Simulation summary

At the DFT (LDA) level, VTiS2Te2 in P-6m2, hexagonal shows a magnetic moment of 0.11 μB/atom.

At the vdW-DF-cx level, VCa2O3 in Immm, orthorhombic (+1.6% [010] uniaxial strain) shows a magnetic moment of 0.00 μB/atom.

At the DFT-PBEsol level, L12 Pt3Mn (-0.8% isotropic strain within the (110) plane) shows a magnetic moment of 1.04 μB/atom. In the lab, Pt3Mn (Pm-3m) shows a net moment of 1.01 μB/atom (give or take 0.08, on a bulk sample).

At the DFT (LDA) level, D019 Co3W in P63/mmc, hexagonal (-2% isotropic strain within the (0001) plane) shows a magnetic moment of 0.09 μB/atom.

According to WC, L12 Pt3Fe (remark: not the ground state) has a magnetic moment of 1.06 μB/atom. Experiment gives Pt3Fe (disordered, Fm-3m) a saturation moment per atom of 1 μB (disordered by plastic deformation, 24.9 at.% Fe).

According to DFT-r2SCAN, MnSr2O2Cl2 in I4/mmm, tetragonal (-1.6% [001] uniaxial strain) has a magnetic moment of 0.71 μB/atom.

According to DFT-r2SCAN, CrTiSe2 in P-31m, trigonal (remark: doubtful) has a magnetic moment of 0.61 μB/atom.

At the optB88-vdW level, Ni2Mo3V3 in R32, rhombohedral shows a magnetic moment of 0.10 μB/atom.